Ca3WO6 (P21/c), +1.2% uniaxial strain along [100] / r²SCAN / mean atomic volume: 13 Å³/atom; vs experimental value: unstrained Ca3WO6 (P21/c): volume = 12.91 Å³/atom (diffraction)
CaMgCd2Al2 (P-3m1) / HSE06 / computed band gap: 0.0 eV
Ca2GeS4 (P21/m), at the lattice parameters of Sr2GeS4 / B3LYP / computed band gap: 3.5 eV
C12H12N2Te2 (P-1), under an applied pressure of 2 GPa / HSE06+D3(BJ) / computed direct band gap: 1.962 eV / hole conductivity effective mass (directional harmonic mean): 0.932 m₀
Au3AsSeS2 (Cm) / HSE06 / computed band gap: 1.1 eV
Fe6TlSn (P4/mmm) / PBEsol / mean atomic volume: 13 Å³/atom
Ta5C3As2 (R-3m) / r²SCAN+SOC (remark: doubtful: it includes the strain energy of another functional's geometry) / heat of formation: -0.7 eV per atom
Lu2Mn2O3Se2 (I4/mmm) / PBEsol (remark: not the ground state) / density of states within about 0.2 eV of the Fermi energy: 0.251 states/eV per atom / spin polarisation near the Fermi level: -15.49 % / isotropic shear modulus μ (Hill approximation): 37.90 GPa / isotropic Young's modulus in the Voigt–Reuss–Hill (VRH) scheme: 99.83 GPa / C11: 217.7 GPa / C12: 70.21 GPa
Ba2AlO3Br (P4/nmm) / PBEsol / lowest zone-centre optic mode frequency (negative when imaginary): 31.03 cm^-1 / ⟨ε∞⟩: 4.062 / directionally averaged long-wavelength refractive index: 2.015 / birefringence Δn (ne − no): -0.015
In5GaAs3Sb3 (Pmm2), +0.75% biaxial strain in the (100) plane / HSE06 / computed band gap: 0.0 eV
K2NiF4-type Ca2SiO4 (I4/mmm) / PET-OMat-S+D3(BJ) (machine-learned potential) / mean atomic volume: 11 Å³/atom; vs experimental value: Ca2SiO4 (P21/c): volume = 14.02 Å³/atom (298 K, diffraction)
CaReF6 (R-3) / HSE06 / maximum site-projected spin moment: 2.698 μB / median energy of optical transitions: 13.62 eV
ZnSb2 (P-3m1) / LDA / density of states within about 0.2 eV of the Fermi energy: 0.432 states/eV per atom / Fermi velocity averaged over the Fermi surface: 8.661 10⁵ m/s
C4H6As10 (P21/c), under an applied pressure of 2 GPa / SG4 / computed band gap: 0.0 eV
SrAg2SnS3Se (P1), under uniaxial strain of +1.5% in the [010] direction, other dimensions fixed / optPBE-vdW (remark: doubtful: a control may not isolate what it is meant to, or may not be quite as described) / elastic strain energy: 0.666 meV atom⁻¹ / uniaxial stress (tension positive): 0.642 GPa
Y2CrAlO6 (P4/mmm) / r²SCAN+rVV10 (remark: not the ground state) / magnetization M: 0.3 μB per atom
Sr2Pd2Al (Fdd2) / PBEsol / mean atomic volume: 24 Å³/atom; vs experimental value: volume = 24.52 Å³/atom (293 K, diffraction)
Ca4FeNi2C5 (C2/m), +1.5% biaxial strain parallel to (001) / PBEsol (remark: not the ground state) / a-axis length: 11.15 angstrom / cell length b: 3.790 angstrom / c-axis length: 9.585 angstrom / density ρ: 3.517 g/cm^3 / ⟨dNN⟩: 1.888 angstrom / min. Ca–1NN distance: 2.526 angstrom
NiAu (R-3m), at the lattice parameters of PdAu / AM05 / magnetization M: 0.3 μB per atom
KTlGe2H6 (Pm) / vdW-DF3-opt2 (remark: doubtful) / electron band mass: 0.38 m₀
TiNb5Al2 (P-4m2) / SevenNet-l3i5 (machine-learned potential) / lowest zone-centre optic mode frequency (negative when imaginary): 116.9 cm^-1
LiMgLa2Ru2Si4 (C222), +3% biaxial strain parallel to (001) / HSE06 / mean atomic volume: 19 Å³/atom
NpCuSbO (P4/nmm) / rMS-RPBEl (remark: doubtful: it includes the strain energy of another functional's geometry) / heat of formation: -1.1 eV per atom
Lu2SbBi (R-3m) / SOGGA / heat of formation: -0.9 eV per atom